Simulation summary

Task: estimate the r2SCAN result for Zn₃Cu in I4/mmm.
Answer: mass per unit volume 8.237 g cm⁻³, mean nearest-neighbour distance 2.643 angstrom, unit-cell edge length a 3.747 angstrom, c-axis lattice parameter 7.456 angstrom and average nearest-neighbor distance at the 12-coordinate Zn site 2.645 angstrom

Q: What does PBEsol give for Mg6Pd2Cu in P-3m1 (remark: without LO-TO splitting)?
A: The highest optical phonon frequency at Γ is 313 cm⁻¹.

Task: estimate the EV93 result for aluminium niobate in F4̄3m.
Answer: conduction-band effective mass 0.70 m0

Task: estimate the r2SCAN result for CSiGe2 in Pmm2.
Answer: calculated band gap 0.00 eV

Experimentally, unstrained FeGe (cubic B20, P213) has a highest zone-centre phonon of 290 cm⁻¹ (single crystal, far-infrared reflectivity).
Task: estimate the HSE06 result for hexagonal FeGe in P6/mmm (+3% biaxial strain in the (10-10) plane) (remark: without LO-TO splitting).
Answer: highest optical phonon frequency at Γ 305 cm⁻¹

Q: What does rev-vdW-DF2 give for 3R-tungsten disulphide in R3m (uniaxially strained by +1.2% along [112̄0])?
A: The avg. transverse strain εT is -0.270 %.

Task: estimate the PET-MAD-S 1.6 (machine-learned potential) result for FrBaF3 in R3c.
Answer: V/N 25.9 A^3/atom

Task: estimate the HSE06 result for GaAlB3N5 in R3m (at 10 GPa).
Answer: relative change in volume ΔV/V0 -3.284 %

Task: estimate the PBEsol result for Ag2SnSb in R3m.
Answer: lowest Γ-point phonon frequency excluding acoustic modes (imaginary reported as negative) 82.89 cm⁻¹

Q: What does SevenNet-l3i5 (machine-learned potential) give for Sr₄TeSe₃ in P4/mmm?
A: The elastic stiffness c44 is 12.80 GPa, the Poisson's ratio (Voigt–Reuss–Hill average) is 0.289, the speed of sound (longitudinal, polycrystalline) is 3.703 km s⁻¹, the transverse acoustic velocity vT in polycrystalline form is 2.016 km s⁻¹ and the Debye temperature (elastic) is 208.7 K.

Q: What does LDA give for HfTaCSb in P6₃mc (constrained to the HfZrCSb lattice)?
A: The calculated band gap is 0.00 eV.

Q: What does r2SCAN give for MgZrIrIn in F4̄3m (uniaxially strained by +1.5% along [110]) (remark: without LO-TO splitting)?
A: The highest optical phonon frequency at Γ is 297 cm⁻¹.

Task: estimate the PBEsol result for Mo₂RuRh₃Si₂ in I4mm (uniaxially strained by -1.6% along [110]).
Answer: V/N 13.2 A^3/atom

Q: What does HSE06 give for delta′-Ti2N in I41/amd (-1% biaxial strain in the (001) plane)?
A: The calculated band gap is 0.00 eV.

Task: estimate the PBEsol+D3 result for SbGaSSe₂ in R3m.
Answer: lowest Γ-point phonon frequency excluding acoustic modes (imaginary reported as negative) 24.37 cm⁻¹

Q: What does r2SCAN give for β-magnesium pyrovanadate (uniaxially strained by +1.6% along [100])?
A: The lowest Γ-point phonon frequency excluding acoustic modes (imaginary reported as negative) is 65.97 cm⁻¹, the mean high-frequency relative permittivity is 3.774 and the orientationally averaged refractive index in the long-wavelength limit is 1.943.

Q: What does PBEsol+SOC give for TiAg₅ in P4/mmm (constrained to the HfAg₅ lattice)?
A: The electronic density of states near the Fermi level (within about 0.2 eV) is 0.619 states/eV per atom, the largest atomic spin magnetic moment is 0.739 Bohr magnetons and the max. abs. orbital moment on a single atom is 0.014 Bohr magnetons.

Q: What does evGW0@PBEsol give for Mg₃BeSe₄ in P4̄3m?
A: The calculated band gap is 4.16 eV.

Q: What does r2SCAN give for B₂AsN in P4̄m2 (P = 8 GPa) (remark: without LO-TO splitting)?
A: The highest optical phonon frequency at Γ is 887 cm⁻¹.

Q: What does PBEsol give for MgSc₂Pd₃ in P4/mmm (uniaxially strained by +1.2% along [110]) (remark: without LO-TO splitting)?
A: The highest optical phonon frequency at Γ is 285 cm⁻¹.

Task: estimate the r2SCAN result for HfNi2P2 in P-3m1.
Answer: ab-plane electron-phonon resistivity at room temperature 22.51 uOhm cm, phonon-limited resistivity along the c axis at room temperature 20.85 uOhm cm, electron-phonon mass enhancement parameter λ 0.559 and conduction-electron mean free path at room temperature 4.318 nm

Task: estimate the WC result for Mn2IrGe in P4/mmm.
Answer: calculated band gap 0.00 eV

Task: estimate the MS-PBEl result for A15 V₃Pt in Pm3̄n (under biaxial strain of +2.4% in the (001) plane, other dimensions fixed).
Answer: electronic density of states near the Fermi level (within about 0.2 eV) 1.386 states/eV per atom, energy relative to the unstrained structure 24.12 meV/atom and mean in-plane normal stress in the tension-positive convention 11.20 GPa

Q: What does PBEsol+U+SOC give for BaEuRu₂Ir₂Ge₄ in C222?
A: The net magnetic moment μ is 0.70 μB per atom.

Task: estimate the PBEsol result for SrMg5P4 in P-3m1.
Answer: hole effective mass (harmonic mean over directions) 0.303 m0, G_Hill 34.46 GPa, Young's modulus (Voigt–Reuss–Hill average) 86.97 GPa, elastic stiffness c11 111.7 GPa and elastic stiffness c12 49.33 GPa

Q: What does PBEsol give for Ga₅As₄Sb in R3m (P = 1.5 GPa) (remark: without LO-TO splitting)?
A: The highest optical phonon frequency at Γ is 270 cm⁻¹.

Task: estimate the MACE-MPA-0 (machine-learned potential) result for HfAlSe in P4/nmm.
Answer: V/N 19.4 A^3/atom

As measured, unstrained Y2BiO2 (I4/mmm) has a band gap of 0 eV (a metal, no gap).
Task: estimate the HISS result for Y₂BiO₂ in I4/mmm (uniaxially strained by +4.5% along [100]).
Answer: calculated band gap 0.00 eV

Task: estimate the HSE06 result for CoPt₂Ni in P2/m (ε_biax = +1.2% in the (001) plane).
Answer: lowest Γ-point phonon frequency excluding acoustic modes (imaginary reported as negative) 98.27 cm⁻¹

Task: estimate the LDA result for SrCa₂O₃ in P3̄m1.
Answer: calculated lowest direct band-gap energy E_dir 3.481 eV

As measured, Cs2Se (phase not stated) has a density of 4.39 g/cm³ (pycnometric).
Task: estimate the HSE06 result for caesium selenide in Fm3̄m.
Answer: mass per unit volume 3.790 g cm⁻³, mean nearest-neighbour distance 3.661 angstrom, unit-cell edge length a 8.454 angstrom and average nearest-neighbor distance at the 8-coordinate Se site 3.661 angstrom

Q: What does BEEF-vdW give for Cd₂Zn₂S₃Se in Cmm2?
A: The hole effective mass (harmonic mean over directions) is 0.310 m0, the G_Hill is 21.19 GPa, the Young's modulus (Voigt–Reuss–Hill average) is 56.31 GPa, the Poisson's ratio (Voigt–Reuss–Hill average) is 0.329 and the speed of sound (longitudinal, polycrystalline) is 4.279 km s⁻¹.